Q: What does MEAM (force field) give for B2 nickel monoaluminide (space group Pm3̄m) (remark: without LO-TO splitting)?
A: The highest Γ-point phonon frequency is 307 cm⁻¹.

Task: estimate the Tersoff (force field) result for SiGe (space group P6̄m2) (biaxially strained by -1.5% in the (101̄0) plane, cell otherwise fixed) (remark: without LO-TO splitting).
Answer: highest Γ-point phonon frequency 526 cm⁻¹
Experiment gives Si0.5Ge0.5 (diamond-type random alloy, Fd-3m) a highest zone-centre phonon of 490 cm⁻¹ (film, 300 K, Raman scattering).

Task: estimate the SevenNet-l3i5 (machine-learned potential) result for AlSc₂Y₂N₅ (space group R3m) (remark: without LO-TO splitting).
Answer: highest Γ-point phonon frequency 673 cm⁻¹

Task: estimate the GGA-PBE result for Zn₂MgS₂Se (space group P3m1) ((0001)-plane biaxial strain: +3%) (remark: without LO-TO splitting).
Answer: highest Γ-point phonon frequency 334 cm⁻¹

Task: estimate the r²SCAN result for Al₃PAs₂ (space group P3m1) (remark: without LO-TO splitting).
Answer: highest Γ-point phonon frequency 434 cm⁻¹

Task: estimate the DFT-LDA result for Zn2BiBr (space group R3m) (remark: without LO-TO splitting).
Answer: highest Γ-point phonon frequency 210 cm⁻¹

Q: What does vdW-DF-cx give for PdAs2 (space group I4/mmm) (+1.2% biaxial strain in the (001) plane) (remark: without LO-TO splitting)?
A: The highest Γ-point phonon frequency is 170 cm⁻¹.

Q: What does r²SCAN+rVV10 give for 1T-tin diselenide (space group P3̄m1) (remark: without LO-TO splitting)?
A: The highest Γ-point phonon frequency is 250 cm⁻¹.